{"formula": "trigonal tellurium", "sg": "#154", "xc": "GGA-PBE", "volume [Å³ per atom]": 35.1, "lab value": "volume 34.00 Å³/atom (diffraction)"}
{"formula": "TaMo3S5Se3", "sg": "#156", "xc": "r2SCAN+D3(BJ)", "volume [Å³ per atom]": 19.2}
{"formula": "Ta2WN3", "sg": "#174", "case": "uniaxially strained by -1.5% along [0001]", "xc": "GGA-PBE", "volume [Å³ per atom]": 11.3}
{"formula": "HfZr2TiSi4", "sg": "Pm", "case": "-3% biaxial strain in the (001) plane", "xc": "GGA-PBE", "volume [Å³ per atom]": 16.2}
{"formula": "Nb6CP5", "sg": "#10", "case": "at a pressure of 6 GPa", "xc": "CHGNet 0.3.0 (machine-learned potential)", "volume [Å³ per atom]": 15.0}
{"formula": "Ga3Al2As4Sb", "sg": "R3m", "xc": "GGA-PBE", "volume [Å³ per atom]": 24.9}
{"formula": "NbCo", "sg": "#187", "xc": "GGA-PBEsol", "volume [Å³ per atom]": 13.9}
{"formula": "Pb2Ge2Se3Te3", "sg": "#8", "xc": "PET-OMat-S (machine-learned potential)", "volume [Å³ per atom]": 29.1}